Computed values

We ran PBE0 on chalcopyrite copper gallium sulfide (remark: the highest polar mode's) and found that its transverse optical phonon frequency at the Γ point is 367 cm^-1.

We ran r²SCAN0 on B2 ScRu (Pm-3m) and found that its heat of formation is -0.7 eV/atom. In experiments on it, the formation enthalpy is -89 kJ/mol, or -0.4612 eV/atom (powder, direct synthesis calorimetry).

When AuSe (C2/m) is calculated with r²SCAN0, the volume per atom is 25 Å^3/atom. Experimentally, AuSe (C2/m) has a volume of 23.02 Å³/atom (diffraction).

We ran HSEsol on chalcopyrite copper indium sulfide (I-42d) and found that its lattice parameter a is 5.481 angstrom and its unit-cell parameter c is 11.068 angstrom. In the lab, CuInS2 (I-42d) shows a = 5.52 Å (298 K).

When BaMn2As2 (barium manganese arsenide) (I4/mmm) (geometry optimized with r2SCAN) is calculated with G₀W₀@r²SCAN with spin-orbit coupling, the theoretical band gap is 0.6 eV. Experiment gives BaMn2As2 (I4/mmm) a band gap of 0.86 eV (single crystal, infrared transmission).

We ran HSEsol on Ba3InS4Cl (I4/mcm) and found that its heat of formation is -2.0 eV/atom.

We ran r²SCAN+D3 on B2 MgAg (Pm-3m) and found that its single-crystal elastic constant C33 is 97.0 GPa, its single-crystal elastic constant C44 is 59.6 GPa and its single-crystal elastic constant C66 is 59.6 GPa. As measured, MgAg (Pm-3m) has a C44 of 49.4 GPa (beta', single crystal, 200 K).

We ran r2SCAN meta-GGA on spinel mercury chromium selenide and found that its spin magnetic moment of Cr is 2.95 μ_B. As measured, it has an ordered moment of 3 μB (for Cr, 2 K, saturation magnetization per Cr ion).

When Cr3B4 (Immm) is calculated with revPBE, the spin magnetic moment of Cr is 0.00 μ_B.

When Ba3Sr2Ti5O15 (C2/m) is calculated with vdW-DF2, the heat of formation is -3.5 eV/atom.

When TlAgSe2 (P-31m) is calculated with vdW-DF3-opt2, the heat of formation is 0.1 eV/atom.

We ran evGW0 on demicheleite-(Cl) (bismuth sulfochloride) (Pnma) (geometry optimized at the r²SCAN+rVV10 level) and found that its theoretical minimum direct band gap is 3.02 eV. Experiment gives it a band gap of 1.89 eV (SbSI type).